Simulation summary

We ran GGA-PBEsol on MgZn3O4 in P3m1 and found that its mean atomic volume is 11.8 Å^3/atom. We ran MACE-MPA-0+D3(BJ) (machine-learned potential) on trigonal Mg3SSe2 in No. 156 and found that its mean atomic volume is 24.9 Å^3/atom. When trigonal Cd3SSeTe in No. 156 is calculated with GGA-PBEsol, the mean atomic volume is 28.7 Å^3/atom. We ran GGA-PBEsol on RuCo2 in P-3m1 (remark: not the ground state) and found that its mean atomic volume is 11.5 Å^3/atom. When cubic Hg4TeSe3 in No. 215 is calculated with r2SCAN+D3(BJ)-ATM, the mean atomic volume is 30.6 Å^3/atom. When rhombohedral Hg2PBr in No. 160 is calculated with PET-OMat-S (machine-learned potential), the mean atomic volume is 31.6 Å^3/atom. We ran rigid-ion Morse (force field) on tetragonal Sr2ZrSnO6 in No. 123 and found that its mean atomic volume is 14.0 Å^3/atom. As measured, CdSe (P63mc) has a volume of 28.05 Å³/atom (diffraction). We ran WC on cubic CdSe in No. 216 and found that its mean atomic volume is 28.4 Å^3/atom. Measurements on ZnTe (F-43m) find a volume of 28.22 Å³/atom (diffraction). We ran MACE-MPA-0 (machine-learned potential) on cubic ZnTe in No. 216 and found that its mean atomic volume is 29.9 Å^3/atom. When tetragonal Ba2TiSnO6 in No. 99 is calculated with MACE-MPA-0 (machine-learned potential), the mean atomic volume is 14.0 Å^3/atom. When FeB-type TiSi in No. 62 is calculated with r²SCAN, the mean atomic volume is 14.8 Å^3/atom. When monoclinic BiSbSTe2 in No. 12 is calculated with MACE-MPA-0+D3(BJ) (machine-learned potential), the mean atomic volume is 30.1 Å^3/atom. When ZrNCl (R-3m) is measured, the volume is 17.29 Å³/atom (diffraction). We ran PBE+D3(BJ) on rhombohedral ZrNCl in No. 166 and found that its mean atomic volume is 17.2 Å^3/atom. We ran PET-OMAD-S (machine-learned potential) on monoclinic Sn2Si3Ge in No. 8 and found that its mean atomic volume is 24.7 Å^3/atom. We ran PET-MAD-S 1.6+D3(BJ) (machine-learned potential) on monoclinic Bi2Sb2SeS3Te2 in No. 6 and found that its mean atomic volume is 28.3 Å^3/atom. When rhombohedral CoAuIn2Al2 in No. 166 is calculated with PET-OMat-S (machine-learned potential), the mean atomic volume is 20.0 Å^3/atom. We ran SevenNet-0 (machine-learned potential) on rhombohedral Zn3S2Se in No. 146 and found that its mean atomic volume is 21.3 Å^3/atom. We ran MACE-MPA-0 (machine-learned potential) on EuZn2P2 in P-3m1 and found that its mean atomic volume is 19.8 Å^3/atom. We ran r2SCAN+D3(BJ)-ATM on monoclinic SnSi2O6 in No. 5 and found that its mean atomic volume is 13.7 Å^3/atom. In experiments on GaSe (P-6m2), the volume is 24.14 Å³/atom (diffraction). We ran MACE-MPA-0 (machine-learned potential) on hexagonal GaSe in No. 194 and found that its mean atomic volume is 21.9 Å^3/atom. We ran PBE+D3(BJ) on monoclinic SeS2 in No. 5 (remark: doubtful) and found that its mean atomic volume is 23.7 Å^3/atom. When MnPS3 in C2/m is calculated with r2SCAN+rVV10 (remark: not the ground state), the mean atomic volume is 20.6 Å^3/atom. We ran GGA-PBEsol on rhombohedral Ga5PAs4 in No. 160 and found that its mean atomic volume is 22.1 Å^3/atom. When tetragonal LiCa in No. 123 is calculated with AM05, the mean atomic volume is 31.2 Å^3/atom. In experiments on Ru (P63/mmc), the volume is 13.55 Å³/atom (diffraction). When hcp Ru is calculated with LDA, the mean atomic volume is 13.1 Å^3/atom. Experimentally, H2NiO2 (P-3m1) has a volume of 7.80 Å³/atom (293 K, diffraction). When H2NiO2 in P-3m1 is calculated with LDA, the mean atomic volume is 6.8 Å^3/atom. When orthorhombic Bi2TaSbO8 in No. 71 is calculated with MACE-MPA-0 (machine-learned potential), the mean atomic volume is 14.7 Å^3/atom. As measured, HgSe (F-43m) has a volume of 28.15 Å³/atom (diffraction). We ran revPBE+D3(BJ) on zinc-blende HgSe in No. 216 and found that its mean atomic volume is 29.1 Å^3/atom. Measurements on BaTiO3 (R3m) find a volume of 12.84 Å³/atom (diffraction). We ran MACE-MPA-0 (machine-learned potential) on rhombohedral BaTiO3 in No. 160 and found that its mean atomic volume is 13.5 Å^3/atom. Measurements on CO2 (Pa-3) find a volume of 14.82 Å³/atom (150 K, diffraction). When α-cristobalite-like CO2 in No. 92 is calculated with r²SCAN, the mean atomic volume is 7.5 Å^3/atom. In experiments on NaBiO3 (R-3), the volume is 14.31 Å³/atom (diffraction). When NaBiO3 in R-3c is calculated with AM05, the mean atomic volume is 14.1 Å^3/atom. In the lab, Rb2SnO2 (P212121) shows a volume of 24.10 Å³/atom (diffraction). When orthorhombic Rb2SnO2 in No. 19 is calculated with GGA-PBE, the mean atomic volume is 25.9 Å^3/atom.